First-principles data

| Crystal | Symmetry | Functional | Remark | Result | measured |
|---|---|---|---|---|---|
| LiFeAl2 | Fm-3m | r2SCAN | - | atomic volume 13 A^3/atom | - |
| Cr2SeS | C222 | r2SCAN | - | calculated density 4.20 g/cc; cohesion energy 3.79 eV atom⁻¹ | - |
| CaF6Zr | P4_2/m | PBEsol | - | ion-clamped dielectric constant 2.56; lowest optical phonon frequency ω_opt(Γ) 34 1/cm; top of the phonon spectrum at Γ with the LO–TO correction applied 631 1/cm; mean infrared-active phonon frequency 80 1/cm | - |
| thortveitite-type Cd2O7V2 | - | HSE06 | - | theoretical band gap 4.0 eV | - |
| CsErTe3Zn | Cmcm | r2SCAN | - | atomic volume 36 A^3/atom | volume = 35.01 Å³/atom (153 K, diffraction) |
| Cs2F6LiRh | P-3m1 | r²SCAN+rVV10 | - | highest Γ-point phonon frequency without LO–TO splitting 562 1/cm; Raman shift of the most intense peak 526 1/cm; absolute Raman efficiency of the dominant line at wavenumbers greater than 50 cm⁻¹ 71.7 10⁻⁹ per cm and steradian; total Raman scattering efficiency above 50 cm⁻¹ (excluding LO modes) 173.3 10⁻⁹ per cm and steradian; integrated intensity of the dominant Raman line normalised to the sum over all lines above 50 cm⁻¹ (LO lines excluded) 41 % | - |
| Cl5Cs2LiTl2 | I-4m2 | HSE06 | - | theoretical minimum direct energy gap 4.85 eV | - |
| AlCl3NS | C2/m | the Bethe-Salpeter equation (on r²SCAN's bands) | - | S1 exciton binding energy (BSE) 1.011 eV; splitting between the lowest singlet and the lowest bright exciton 81 meV; first bright exciton's total oscillator strength 0.14 per nm³; oscillator strength f of the lowest-energy bright exciton, maximized over light polarization 0.4 per nm³; ΔEST 1390.7 meV | - |
| B3O6Y | P6_3/m | HSE06 | - | theoretical band gap 6.0 eV | - |
| Ga2In2Ra | I4/mmm | PBEsol | - | atomic volume 26 A^3/atom | - |
| Co2PaU | P2_13 | r2SCAN | the magnetic order is undecided | largest site-resolved magnetic moment 0.29 μ_B; saturation magnetization 0.04 T; absolute value of the spin polarization at EF 9 %; energy of the lowest non-ferromagnetic order relative to the ferromagnetic state 1 meV per magnetic atom | - |
| HfO6Sr2Zr | P2_1/m | G0W0 from r²SCAN | - | minimum direct G0W0 band gap (r2SCAN starting point) 6.22 eV; Eg,dir − Eg (G0W0 on r2SCAN) 0.05 eV | - |
| Br2Cd2Se | R-3m | r2SCAN | - | clamped-ion permittivity ε∞ computed with the r2SCAN functional 5.55 | - |
| Ca2Cu2I | R-3m | PBEsol | - | minimum eigenvalue of the electron-phonon resistivity tensor ρe-ph at 300 K 15.54 μΩ cm; ratio of the largest to the smallest principal resistivity 10.78; phonon contribution to the electrical resistivity at 77 K (Ziman formula) 4.24 μΩ cm; temperature coefficient of resistivity (TCR) due to electron-phonon scattering at 300 K 0.35 % per K; Drude scattering time τ at 300 K 14.2 fs; Drude plasma frequency ωp from PBEsol 3.94 eV | - |
| GeLi2O3 | Cmc2_1 | HSE06 | - | theoretical minimum direct energy gap 5.78 eV; calculated density 3.50 g/cc; energy relative to the most stable decomposition products -37 meV/atom | optical gap = 6.0 eV, density = 3.53 g/cm³ (294 K) |
| H4Si5 | Imm2 | r2SCAN | - | atomic volume 16 A^3/atom | - |
| AlScSe3 | C2/m | r²SCAN+rVV10 | - | formation energy from the elements -1.5 eV atom⁻¹ | - |
| LiMoSbO6 | Pbcn | r2SCAN | - | atomic volume 11 A^3/atom | - |
| AsRhSe | P2_13 | GW (G0W0 from r²SCAN) | - | theoretical band gap 1.6 eV | - |
| perovskite CsCaH3 | Pm-3m | r2SCAN | - | net spin moment 0.0 Bohr magnetons per atom | - |
| Ca3Hg2I6 | R-3m | optB86b-vdW | - | atomic volume 40 A^3/atom | - |
| CdSe2Tl2 | Ibam | r2SCAN | - | ion-clamped dielectric constant 9.35 | - |
| O3PbTi | Amm2 | HSE06 | - | net spin moment 0.0 Bohr magnetons per atom | - |
| Be2F6LiNa | P4_2/nnm | r²SCAN+rVV10 | - | calculated density 1.50 g/cc; cohesion energy 4.90 eV atom⁻¹ | - |
| CuKTe3Th | Cmcm | HSE06 | - | theoretical minimum direct energy gap 1.77 eV | - |
| Rb3NaGe4 | P-4m2 | r2SCAN | - | calculated density 3.17 g/cc; energy relative to the most stable decomposition products 123 meV/atom; cohesion energy 2.51 eV atom⁻¹ | - |
| Na2O4S | I-4 | r2SCAN | - | net spin moment 0.0 Bohr magnetons per atom | - |
| wurtzite-stannite Cu2CdGeS4 | Pmn21 | r²SCAN+rVV10, at 0 K, by one route | - | spontaneous electric polarisation (Ps) 64.7 μC cm⁻² | - |
| LiNiSb | F-43m | r2SCAN | - | ρph(300 K) along the best-conducting direction (r2SCAN) 8.71 μΩ cm; ratio of the largest to the smallest principal resistivity calculated with r2SCAN 1; phonon-limited resistivity at 77 K from the Ziman formula (r2SCAN) 1.37 μΩ cm; temperature coefficient of the phonon-limited resistivity at 300 K in r2SCAN 0.368 % per K; Drude relaxation time at 300 K (r2SCAN) 12.2 fs; Drude plasma frequency calculated with r2SCAN 6.80 eV | - |
| Ba2GeO6Sn | Fm-3m | r²SCAN, averaged at 300 K | - | ⟨mh*⟩ 1.88 m0 | - |
| La3MgS4 | Pm-3m | r²SCAN+rVV10 | - | calculated density 4.84 g/cc; energy relative to the most stable decomposition products 154 meV/atom; cohesion energy 5.47 eV atom⁻¹; total density of states (TDOS) at EF 0.43 per eV per atom | - |
| As2Cu2K | I4/mmm | rev-vdW-DF2 | - | formation energy from the elements -0.2 eV atom⁻¹ | - |